Calculated properties

## NaAuH₂O₂ in Pm, P = 8 GPa
SCAN results
mean density of states in a window of roughly ±0.2 eV centred on E_F: 0.095 states/eV per atom

## ZrNCl in R3̄m, -4.5% (0001) biaxial strain
DFT (LDA) results
calculated smallest valence-to-conduction band gap at the same k-point: 2.545 eV
expt.: unstrained ZrNCl (R-3m): smallest direct gap = 3.4 eV (at an unstated temperature, by optical absorption)

## Sr2TiZrO6 in P4/mmm
DFT-PBEsol results
mean atomic volume: 13.0 Å^3/atom

## Gd2O2Te in I4/mmm
DFT (r2SCAN) results
total magnetic moment per atom: 2.80 μ_B/atom

## Mn₃Co₆Ga₂Sn in P3̄m1
RPBE results
mean density of states in a window of roughly ±0.4 eV centred on E_F: 0.521 states/eV per atom
max. atomic spin moment m_s: 2.831 μ_B

## NbCrAlC in P6̄m2, +1.6% (112̄0) biaxial strain
DFT (r2SCAN) results
mean density of states in a window of roughly ±0.2 eV centred on E_F: 0.639 states/eV per atom
strain energy per atom: 7.631 meV per atom
avg. in-plane stress (+ = tension): 5.944 GPa

## 3R-MoS2 in R3m, at 1.5 GPa
PBE+D3(BJ) results
remark: without LO-TO splitting
ω_max(Γ): 466 cm^-1
expt.: MoS2 (P63/mmc) at ambient pressure: highest zone-centre phonon = 470 cm⁻¹ (300 K, infrared reflectivity)

## MgSnO₂ in P4mm
SCAN results
remark: doubtful: it includes the strain energy of another functional's geometry
formation energy from the elements: -1.95 eV/atom